First-principles data

Within PBE0, the In–N complex (In(Hf)–N(O)) in monoclinic hafnium dioxide is found to have a metastable transition level above valence band (+3/+2) of 2.01 eV and a metastable transition level above valence band (+2/+1) of 1.95 eV.
A Cl-on-O substitution (Cl(O)) in In2BaO4 [#11] (site 2e at 0.04 0.25 0.69) was studied in HSE06, where its transition level above valence band (+1/0) equals 3.67 eV and its transition level below conduction band (+1/0) equals 0.03 eV.
The F–N complex (F(O)–N(O)) in InGaZnO4 (IGZO) [#10] (an ordered alloy) was studied in PBE0 (remark: F_O–N_O(+4) may not be converged; the host may rearrange around N_O(+3); N_O(+3) may not be converged), where its binding energy (positive if they attract) (F_O(+1) + N_O(+3) → F_O–N_O(+4)) equals -1.51 eV.
A Fe-on-Mg substitution (Fe(Mg)) in BaMgF4 (barium magnesium fluoride) [#36] (in the growth that favours it most) was studied in r2SCAN with HSE06 band edges (remark: further charges may be stable), where its formation energy with Fermi level at valence band top (charge -3) equals 25.18 eV.
Within HSE06, a vacant F site (Va(F)) in Zr2BaF10 [#15] (site 8f at 0.15 0.21 0.07) is found to have a transition level above valence band (+1/0) of 7.46 eV, a transition level below conduction band (+1/0) of 0.83 eV, a transition level above valence band (0/-1) of 7.76 eV and a transition level below conduction band (0/-1) of 0.54 eV.
Sr on Ag's site in Ag2Ga2TeS3 [C2] (in the growth that favours it most) was studied in r2SCAN with HSE06 band edges, where its formation energy with Fermi level in mid gap equals 1.30 eV.
the (001) Ni2ScP2 surface [#139] (outermost layer half a layer of Sc, subsurface P) was studied in r2SCAN, where its surface energy equals 1.34 J/m².
Within r2SCAN, wurtzite gallium(III) phosphide [#186] is found to have a formation energy of -0.52 eV per atom. As measured, GaP (sphalerite, F-43m) has a formation enthalpy of -24.9 kcal/mol (298 K, from cell with black phosphorus, emf).
the (010) KN3H8 surface [#20] (outermost layer 2 H, subsurface 2 N, from the bulk band edges) was studied in HSE06, where its ionization potential equals 4.00 eV.
the (010) SrP2 surface [#14] (outermost layer half a layer of Sr, subsurface P, from the bulk band edges) was studied in r2SCAN, where its ionization potential equals 2.97 eV.
The (100) surface of Ba3Bi2O6 [I4/mmm] (ending in Ba3Bi2O6 over Ba3Bi2O6, from the bulk band edges) was studied in r2SCAN, where its ionization potential equals 1.96 eV.
Within r2SCAN, the (100) Pt2CaSi2 surface [#129] (outermost layer Pt2CaSi2, subsurface Pt2CaSi2) is found to have a surface energy of 1.09 J/m².
Within r2SCAN, the (10-10) SnAuGd surface [#186] (outermost layer AuSn, subsurface 2 Gd) is found to have a surface energy of 1.33 J/m².
Within r2SCAN, the (010) NiLa surface [#63] (outermost layer La, subsurface Ni) is found to have a surface energy of 0.60 J/m².
Within HSE06, the (11-20) surface of CaAgSb [P63mc] (ending in CaAgSb over CaAgSb, from the bulk band edges) is found to have an ionization potential of 3.64 eV.
the (001) Bi4O7 surface [#2] (outermost layer O, subsurface Bi) was studied in r2SCAN, where its mean surface energy equals 0.68 J/m² and its mean tensile surface stress averaged over directions equals 0.8 N/m.
Within r2SCAN, the (110) SnTi3 surface [#63] (outermost layer Ti, subsurface Sn) is found to have a surface energy of 1.51 J/m².
Within r2SCAN, ZrLa2S5 [#62] is found to have a volume of 22.2 Å³ per atom. In experiments on ZrLa2S5 (Pnma), the volume is 21.71 Å³/atom (100 K, diffraction).
Within HSE06, a vacant Te site (Va(Te)) in P2Te2O9 [#9] (site 4a at 0.03 0.47 0.06) (remark: further charges may be stable) is found to have a transition level above valence band (0/-1) of 1.55 eV, a transition level below conduction band (0/-1) of 3.52 eV, a transition level above valence band (-1/-2) of 1.62 eV, a transition level below conduction band (-1/-2) of 3.45 eV, a transition level above valence band (-2/-4) of 2.60 eV and a transition level below conduction band (-2/-4) of 2.47 eV.
Antisite Zn on the Sn sublattice (Zn(Sn)) in SnZnBaS4 [#43] (site 16b at 0.07 0.38 0.29, in the growth that favours it most) was studied in r2SCAN+rVV10 with HSE06 band edges (remark: further charges may be stable), where its formation energy with Fermi level at valence band top (charge +3) equals 1.11 eV, its formation energy with Fermi level at valence band top (charge +2) equals 0.82 eV, its formation energy with Fermi level at valence band top (charge +1) equals 1.38 eV, its formation energy with Fermi level at valence band top (charge 0) equals 1.86 eV, its formation energy with Fermi level at valence band top (charge -1) equals 3.21 eV and its formation energy with Fermi level at valence band top (charge -2) equals 5.07 eV.
Within r2SCAN, the (100) Ga2Rh4MnMg surface [#123] (outermost layer MgRh2Ga, subsurface MnRh2Ga) is found to have a work function of 4.37 eV.
A Cl-on-O substitution (Cl(O)) in Ta3La2O8S2 [#58] (site 8h at 0.06 0.4 0.26) was studied in r2SCAN with HSE06 band edges (remark: further charges may be stable), where its emission width at 300 K (hole capture at charge 0) equals 0.51 eV.
Within r2SCAN+U, the (010) BaMo2P4O14 surface [#15] (outermost layer 2 O (out of 6 O), subsurface half a layer of Ba, 2 P, 4 O (out of 6 O) and 2 O, from the bulk band edges) is found to have an electron affinity of 1.13 eV.
Within r2SCAN, a neutral O vacancy in Zn4InGaO7 [P63/mmc] (site 4e at 0 0 0.11, O-rich) is found to have a formation energy of 4.24 eV.